First-principles data

Q: What does GGA-PBEsol give for CuAl₄ [Ccce] (external pressure of 7.5 GPa)?
A: The cell volume per atom is 15.3 Å^3/atom.

Q: What does PET-MAD-S 1.6 (machine-learned potential) give for GaAlN₂ [R-3m] ((0001) biaxial strain, ε = +1%)?
A: The cell volume per atom is 8.9 Å^3/atom.

Task: estimate the GGA-PBE result for Mg₂TiGeO₆ [R3] ((10-10) biaxial strain, ε = -1.6%).
Answer: cell volume per atom 10.1 Å^3/atom

Task: estimate the GGA-PBEsol result for InLiO [P4/mmm] ((001) biaxial strain, ε = +1.5%).
Answer: cell volume per atom 13.6 Å^3/atom

Task: estimate the GGA-PBE result for OsPAs [Pmn2₁] (external pressure of 4 GPa).
Answer: cell volume per atom 15.8 Å^3/atom

Q: What does PET-OMAD-S (machine-learned potential) give for CaF2-type cobalt disilicide (external pressure of 6 GPa)?
A: The cell volume per atom is 12.1 Å^3/atom.
Measurements on CoSi2 (Fm-3m) at ambient pressure find a volume of 12.87 Å³/atom (diffraction).

Task: estimate the PET-OMat-S (machine-learned potential) result for MnCo8Ni [P3m1].
Answer: cell volume per atom 10.8 Å^3/atom

Task: estimate the GFN1-xTB (tight binding) result for rutile-type ruthenium dioxide ((001) biaxial strain, ε = +1.2%).
Answer: cell volume per atom 10.7 Å^3/atom
When unstrained RuO2 (P42/mnm) is measured, the volume is 10.45 Å³/atom (diffraction).

Task: estimate the GGA-PBE result for PbSi7 [Pm].
Answer: cell volume per atom 22.5 Å^3/atom

Q: What does GGA-PBEsol give for niobium iron antimonide [F-43m]?
A: The cell volume per atom is 17.0 Å^3/atom.

Q: What does GGA-PBEsol give for lithium niobate [C2/m] (uniaxial strain ε = +1.6% along [100])?
A: The cell volume per atom is 12.0 Å^3/atom.
In the lab, unstrained LiNbO3 (R3c) shows a volume of 10.62 Å³/atom (diffraction).

Task: estimate the EAM (force field) result for Co₃Pd [Pmm2].
Answer: cell volume per atom 12.2 Å^3/atom

Task: estimate the r²SCAN result for rhombohedral nickel trifluoride [R-3c].
Answer: cell volume per atom 10.6 Å^3/atom

Task: estimate the revPBE result for 4H-silicon carbide [P6₃mc] ((0001) biaxial strain, ε = +1%).
Answer: cell volume per atom 10.9 Å^3/atom
Experiment gives unstrained SiC (R3m) a volume of 10.33 Å³/atom (diffraction).

Q: What does GGA-PBE give for zincblende zinc oxide ((111) biaxial strain, ε = -2%)?
A: The cell volume per atom is 12.0 Å^3/atom.
Experimentally, unstrained ZnO (P63mc) has a volume of 11.90 Å³/atom (293 K, diffraction).

Q: What does LDA give for Cu₄In₇Sn [P-43m]?
A: The cell volume per atom is 19.9 Å^3/atom.